| Compound | Symmetry | System | Theory | Remark | Result | experimental value |
|---|---|---|---|---|---|---|
| Sc$_5$Al$_2$N$_7$ | #12 | - | PET-OMAD-S (machine-learned potential) | - | shear modulus (Hill average) 155.9 GPa; Young's modulus (Hill average) 375.3 GPa | - |
| Al$_2$PAs | #8 | - | DFT-PBEsol | - | shortest distance from Al to its first shell of neighbours 2.368 Å; longest distance from Al to its first shell of neighbours 2.457 Å | - |
| thiospinel MgCr$_2$S$_4$ | - | - | DFT-r2SCAN | - | volume 18.8 Å³/atom | - |
| Ti$_2$CdSi | #47 | +1.8% shear strain between [010] and [100] | DFT-PBEsol | - | density of states within about 0.2 eV of the Fermi level 0.914 states/eV per atom; mean Fermi velocity 2.403 10⁵ m/s; energy relative to the unstrained cell 1.444 meV/atom; shear stress 1.611 GPa | - |
| ZrGeSi$_4$N$_8$ | #6 | +3% uniaxial strain along [001], other dimensions held | DFT-PBE | - | energy relative to the unstrained cell 9.679 meV/atom; uniaxial stress, positive in tension 8.584 GPa | - |
| soda niter (NaNO$_3$) | - | -0.75% biaxial strain in the (0001) plane | PET-OMAD-S (machine-learned potential) | - | volume 12.4 Å³/atom | unstrained NaNO3 (R-3c): volume 12.69 Å³/atom (diffraction) |
| SnO | #31 | +0.5% biaxial strain in the (010) plane | PBE+D3(BJ) | without LO-TO splitting | highest zone-center phonon 464 cm-1 | - |
| PbCaTi$_2$O$_6$ | #63 | - | revPBE | doubtful | electron effective mass 0.72 m_e | - |